PBE0 gives K₂MgCrF₆ (No. 139) (2.5 GPa) a highest spin moment of any atom of 3.756 μ_B.
r2SCAN meta-GGA predicts that Na₂Mn₂Ge₂O₇ (No. 162) has a highest spin moment of any atom of 4.530 μ_B.
PBE+U predicts that LiSr₅V₄O₁₅ (No. 166) has a highest spin moment of any atom of 0.590 μ_B.
PBE+U gives KMgFeF₆ (No. 74) a highest spin moment of any atom of 4.430 μ_B.
r2SCAN meta-GGA gives Mn3InGaO6 (Cm) a highest spin moment of any atom of 4.440 μ_B.
PBE+U gives CsAlMnO₄ (No. 44) a highest spin moment of any atom of 3.110 μ_B.
PBE+U gives CaCoNbO₅ (No. 15) a highest spin moment of any atom of 3.000 μ_B.
DFT (PBE) predicts that K₂NaMnF₆ (No. 139) has a highest spin moment of any atom of 3.602 μ_B.
MS2 gives CrN (No. 139) a highest spin moment of any atom of 2.552 μ_B. When CrN (NaCl type) is measured, the ordered moment is 2.4 μB (for Cr, low temperature, neutron diffraction).
HSE06 hybrid DFT gives Li₂NiMn₃O₈ (No. 166) ((0001)-plane biaxial strain: +1%, cell clamped out of plane) (remark: not the ground state) a highest spin moment of any atom of 2.721 μ_B. In the lab, LiNi0.5Mn1.5O4 (P4332) shows an ordered moment of 2.8 μB (for Mn, at 5 K, by neutron diffraction, on a powder).
r2SCAN meta-GGA predicts that Li₂CoCuO₄ (No. 119) (remark: doubtful) has a highest spin moment of any atom of 1.475 μ_B.
r2SCAN meta-GGA predicts that TlNiAlF₆ (No. 163) has a highest spin moment of any atom of 1.800 μ_B.
WC predicts that SbFeNi₂O₆ (No. 146) has a highest spin moment of any atom of 1.490 μ_B.
HSEsol gives LiNiP₂O₇ (No. 5) (under biaxial strain of -1.6% in the (100) plane) a highest spin moment of any atom of 0.903 μ_B.
B3LYP predicts that CrSBr (Pmmn) (+1.6% uniaxial strain along [001]) has a highest spin moment of any atom of 2.816 μ_B. When CrSBr (Pmmn) is measured, the ordered moment is 3.09 μB (for Cr, at 1.8 K, by neutron diffraction, on a powder).
PBE+U gives Cs6MnGe2O8 (P-1) a highest spin moment of any atom of 4.560 μ_B.